DFT results

TaVGe in Fmmm; r²SCAN; volume per atom: 15.6 Å³/atom
ordered Na$_{0.5}$K$_{0.5}$H in R3m, #160; MACE-MPA-0+D3(BJ) (machine-learned potential); volume per atom: 17.3 Å³/atom
CaCu$_{2}$SeS in C2/m, #12; r2SCAN+rVV10; volume per atom: 18.0 Å³/atom
Be2SSe in P-4m2, +2% biaxial strain in the (100) plane; PET-OMAD-S+D3(BJ) (machine-learned potential); volume per atom: 15.5 Å³/atom
GaNbO$_{4}$ in F-43m, #216; SevenNet-0 (machine-learned potential); volume per atom: 26.0 Å³/atom; vs experimental value: GaNbO4 (C2): volume 12.59 Å³/atom (diffraction)
Nb7MoC4 in P3m1; PET-MAD-S 1.6 (machine-learned potential); volume per atom: 13.9 Å³/atom
ordered TiS$_{0.5}$Se$_{0.5}$Te in P3m1, #156; HSE06+D3(BJ); volume per atom: 22.2 Å³/atom
Ag2ScGaSe4 in #82; r²SCAN; volume per atom: 26.3 Å³/atom
CsSnH$_{2}$Br in Cm, #8; GGA-PBEsol; volume per atom: 28.1 Å³/atom
CsCdP in P6$_{3}$/mmc, #194; LDA; volume per atom: 30.2 Å³/atom
WSiGe in P3$_{2}$12, #153; LAK; volume per atom: 14.4 Å³/atom
PtAg$_{3}$ in Pm-3m, #221; WC; volume per atom: 16.3 Å³/atom
ordered Ge$_{0.25}$Sn$_{0.5}$Si$_{0.25}$ in Cm, #8; GFN1-xTB (tight binding); volume per atom: 29.0 Å³/atom
ordered In$_{0.75}$Al$_{0.25}$Sb$_{0.25}$As$_{0.75}$ in Pmm2, #25; PET-OMAD-S (machine-learned potential); volume per atom: 28.3 Å³/atom
SrCaZnN$_{2}$ in I4mm, #107; GGA-PBEsol; volume per atom: 17.2 Å³/atom
Ca$_{2}$CuAl$_{3}$ in R-3m, #166; LDA; volume per atom: 18.8 Å³/atom